Crystal  Symmetry  Functional  Volume [Å3/atom]  experimental value
Zn3(PO4)2  P-1  DFT (r2SCAN)  11.2  Zn3(PO4)2 (C2/c): volume = 12.80 Å³/atom (diffraction)